{"compound": "CaSe", "space_group": "P63/mmc", "method": "the study of doping limits (r2SCAN, against HSE06's band edges)", "p-type doping limit relative to the valence band maximum [eV]": -0.45, "n-type pinning energy below the CBM [eV]": -0.96, "larger of the n-type and p-type doping limits [eV]": -0.45}
{"compound": "BaPtAuSb₂", "space_group": "P2₁/m, no. 11", "method": "r2SCAN+rVV10", "magnetic moment [Bohr magnetons per atom]": 0.00}
{"compound": "Sn4NbO6", "space_group": "P21212", "method": "r2SCAN", "density [g/cc]": 4.84, "energy relative to competing phases [meV atom⁻¹]": 96, "energy of cohesion [eV atom⁻¹]": 5.05}
{"compound": "Ti₄Sb₇Se₁₇", "space_group": "P1̄, no. 2", "method": "r2SCAN+D4", "average volume per atom [Å³/atom]": 26.6}
{"compound": "NiRuP2", "space_group": "Pmn21", "method": "r2SCAN", "average volume per atom [Å³/atom]": 13.1}
{"compound": "Ruddlesden–Popper bilayer strontium ruthenate", "space_group": "Ccce, no. 68", "system": "neutral vacancy on the O sublattice", "method": "r2SCAN", "M_tot(with vacancy) − M_tot(pristine) [μ_B]": 0.00}
{"compound": "cesium niobate (CsNbO₃)", "space_group": "P4mm, no. 99", "lab value": "CsNbO3 (P21/c): volume = 18.67 Å³/atom (diffraction)", "method": "r2SCAN+rVV10", "average volume per atom [Å³/atom]": 17.7}
{"compound": "KBa₂IrO₆", "space_group": "P2₁/c, no. 14", "method": "r2SCAN+rVV10", "elongation of the Wulff polyhedron": 1.07, "degree of flatness of the equilibrium particle shape": 1.04, "Wulff area fraction of the main facet family [%]": 36, "weighted surface energy of the Wulff shape [J/m2]": 0.76, "formation energy of a 5-nanometer particle [eV atom⁻¹]": -1.855, "particle sphericity from the Wulff construction": 0.93}
{"compound": "CsK₂", "space_group": "Fd3̄m, no. 227", "method": "PBEsol", "ΔEf [eV atom⁻¹]": 0.00}
{"compound": "W4IrB4", "space_group": "C2/m", "system": "(31-1) surface", "method": "r2SCAN", "electron work function [eV]": 4.88}
{"compound": "CdP₂O₆N₂H₆", "space_group": "P3̄, no. 147", "method": "r2SCAN+D4", "density [g/cc]": 3.23, "energy relative to competing phases [meV atom⁻¹]": 25}
{"compound": "Si₃₉C₄₁ (120)", "space_group": "P4̄, no. 81", "method": "r2SCAN", "remark": "may be polar", "specific surface energy [J/m2]": 3.69}
{"compound": "Ag₄WS₅", "space_group": "I4̄, no. 82", "method": "HSE06", "calculated energy gap [eV]": 1.08}
{"compound": "AcAsS", "space_group": "P2₁/m, no. 11", "method": "r2SCAN+rVV10", "B0 [GPa]": 74}
{"compound": "chalcopyrite magnesium germanium phosphide", "method": "DD-RSH-CAM with spin-orbit coupling", "calculated DD-RSH-CAM minimum direct gap minus fundamental gap [eV]": 0.00}
{"compound": "marcasite-type iron diphosphide", "space_group": "Pnnm, no. 58", "method": "r2SCAN", "average volume per atom [Å³/atom]": 12.5}
{"compound": "BaPbHfTiO₆", "space_group": "R3m, no. 160", "method": "r2SCAN", "ΔEf [eV atom⁻¹]": -3.10}
{"compound": "PtTeO₃", "space_group": "Pnma, no. 62", "method": "the study of doping limits (r2SCAN+rVV10, against HSE06's band edges)", "p-type doping limit relative to the valence band maximum [eV]": 0.26, "n-type pinning energy below the CBM [eV]": 1.08}
{"compound": "Ag₃Zn₈AuSc₄O₁₆", "space_group": "P3̄m1, no. 164", "method": "r2SCAN", "B0 [GPa]": 145}
{"compound": "Cd₆Zn(SH)S₆Cl", "space_group": "Pmn2₁, no. 31", "method": "r2SCAN+rVV10", "average volume per atom [Å³/atom]": 23.5}
{"compound": "Sr₄Ru₇Sb₈", "space_group": "Pmma, no. 51", "method": "r2SCAN", "ΔEf [eV atom⁻¹]": -0.53}
{"compound": "B₁₄As₃P₁₁", "space_group": "P3m1, no. 156", "system": "interstitial H", "method": "the study of a defect (r2SCAN+rVV10, against HSE06's band edges)", "ΔHf of the defect at EF = E_VBM + Eg/2 in its most favorable growth limit [eV]": 2.89}
{"compound": "Mg₆Ge₉N₁₆", "space_group": "P1, no. 1", "method": "r2SCAN", "ΔEf [eV atom⁻¹]": -0.55}
{"compound": "Hg₂(S₂)(SO₄)", "space_group": "C2, no. 5", "method": "r2SCAN+rVV10", "average volume per atom [Å³/atom]": 16.9}
{"compound": "Ba₃Hf₅O₁₃", "space_group": "I4̄m2, no. 119", "method": "r2SCAN", "shear elastic modulus [GPa]": 86, "E [GPa]": 222}
{"compound": "ordered Cd₀.₇₅Zn₀.₂₅Te", "space_group": "P6₃mc, no. 186", "method": "r2SCAN+rVV10", "B0 [GPa]": 44}
{"compound": "Ta3WS8", "space_group": "Cm", "method": "r2SCAN+rVV10", "density [g/cc]": 7.10, "energy relative to competing phases [meV atom⁻¹]": 1, "energy of cohesion [eV atom⁻¹]": 5.97, "density of states at the Fermi level [per eV per atom]": 0.23}
{"compound": "TiGe6NbMoF24", "space_group": "P-1", "method": "r2SCAN+U+rVV10", "shear elastic modulus [GPa]": 10, "E [GPa]": 27}
{"compound": "RbTl₃V₂O₇", "space_group": "P3m1, no. 156", "method": "HSE06", "calculated direct gap Eg^dir [eV]": 3.30}
{"compound": "GaAl3O6", "space_group": "Imma", "lab value": "GaAl3O6 (alloy, R-3c): band gap = 7.88 eV (film, XPS energy-loss onset)", "method": "HSE06", "calculated direct gap Eg^dir [eV]": 5.71, "density [g/cc]": 4.30, "energy relative to competing phases [meV atom⁻¹]": 23}
{"compound": "Na₂CdO₂", "space_group": "C2/c, no. 15", "method": "G0W0 from r2SCAN (with r2SCAN's spin-orbit coupling added)", "calculated Eg^dir (G0W0+SOC) [eV]": 2.84, "calculated G₀W₀+SOC gap difference Eg(direct) − Eg(fundamental) [eV]": 0.00}
{"compound": "Ta7Se2S", "space_group": "P4/nmm", "method": "r2SCAN+rVV10", "ΔEf [eV atom⁻¹]": -0.53}